DFT results

r2SCAN meta-GGA run on Mg₄Ag₃ in I4/mmm finished: lattice parameter a = 3.296 Å, lattice parameter c = 23.86 Å, calculated density = 5.391 g/cm³, mean nearest-neighbour distance = 2.838 Å
DFT-LDA run on HfZr₂Cu in P4/mmm finished: N(E) within ~0.2 eV of EF = 0.754 states/eV per atom, GH = 50.10 GPa, Young's modulus (Voigt–Reuss–Hill average) = 133.2 GPa, elastic stiffness constant C11 = 201.0 GPa, elastic stiffness constant C12 = 74.87 GPa, elastic stiffness constant C13 = 113.7 GPa
LDA (VWN) run on L12 PdCu₃, +1% strain applied along the [001] axis finished: N(E) within ~0.2 eV of EF = 0.391 states/eV per atom, mean carrier speed at the Fermi energy = 6.775 10⁵ m/s
WC run on WMoS3Se, sheet, +1% uniaxial strain in its plane, at right angles to a shortest lattice vector (remark: doubtful) finished: ionization energy = 5.91 eV
SCAN run on WTi₂Se₆ in P-31m finished: magnetization M = 0.22 μB per atom
mBEEF run on BaAg₂ZnSi in Imm2 (remark: doubtful: it includes the strain energy of another functional's geometry) finished: formation energy = -0.17 eV per atom
r2SCAN meta-GGA run on BaPb3 in R-3m finished: lattice parameter a = 7.393 Å, lattice parameter c = 26.11 Å, calculated density = 9.180 g/cm³, mean nearest-neighbour distance = 3.381 Å; vs lab value: a = 7.287, c = 25.77 Å (hR9), density 9.62 g/cm³ (Mg3In type, single crystal, X-ray density, single-crystal X-ray diffraction)
rev-vdW-DF2 run on 1T-TiSe₂ in P-3m1, at 4 GPa, starting from the octahedral 1T phase finished: N(E) within ~0.2 eV of EF = 0.331 states/eV per atom, mean carrier speed at the Fermi energy = 4.313 10⁵ m/s, enthalpy relative to the R-3m phase = -77.70 meV atom⁻¹
Stillinger-Weber (force field) run on ordered Cd₀.₅Hg₀.₅S in Pna2₁, under biaxial strain of +1.5% in the (001) plane finished: volume = 25.5 Å^3/atom
HSE12s run on Pt2Al3 in P-3m1, -2% uniaxial strain along [11-20] finished: N(E) within ~0.2 eV of EF = 0.150 states/eV per atom
GGA-PBEsol run on InTe in Pm-3m finished: N(E) within ~0.2 eV of EF = 0.654 states/eV per atom, mean carrier speed at the Fermi energy = 7.630 10⁵ m/s
PET-OMAD-S (machine-learned potential) run on LiBa₂CuAs₂ in P-6m2 finished: volume = 25.2 Å^3/atom
r2SCAN meta-GGA run on Ru₃Ni₂Cu in P3m1 finished: mean nearest-neighbour distance = 2.532 Å, lattice parameter a = 2.647 Å, lattice parameter c = 12.31 Å, mean distance between the ruthenium site and the 12 closest atoms = 2.608 Å
PET-OMat-S (machine-learned potential) run on AgMnO2 in P-1 finished: bulk modulus = 107 GPa
PBEsol+SOC run on Fe3Sn in P63/mmc finished: magnetization M = 1.64 μB per atom; vs lab value: net moment 1.7 μB/atom (at 2 K, by SQUID magnetometry, on a single crystal)
EV93 run on Sn2Ge2SeTe3 in Pm finished: electron effective mass m* = 0.21 m₀
DFT-LDA run on In₄SbAs₃Ge₄S₄ in R3m finished: N(E) within ~0.4 eV of EF = 0.070 states/eV per atom
HSE06 hybrid DFT run on BaPb₂Nb₂O₈ in R3m finished: computed min. direct gap = 5.133 eV
PET-MAD-S 1.6 (machine-learned potential) run on LaMgPS in R-3m finished: formation energy = -1.66 eV per atom
GGA-PBEsol run on La₂Y₂In₂O in I4/mmm finished: volume = 26.4 Å^3/atom
GGA-PBEsol run on MnGa₂Al₆ in P-62m (remark: doubtful) finished: N(E) within ~0.2 eV of EF = 0.336 states/eV per atom
r2SCAN meta-GGA run on Lu₃Co₂Zn in P4/mmm finished: formation energy = -0.30 eV per atom
DFT-LDA run on C₆H₉TlF₃NO in P2₁/c (remark: doubtful) finished: electron effective mass m* = 5.49 m₀
HSE06+D3 run on cyclohexasulfur (S), under biaxial strain of -1.5% in the (11-20) plane (remark: doubtful: two programs disagree under rev-vdW-DF2) finished: lattice parameter c = 4.464 Å; vs lab value: unstrained S (rhombohedral, S6 rings, R-3): a = 10.818, c = 4.28 Å (298 K, X-ray diffraction)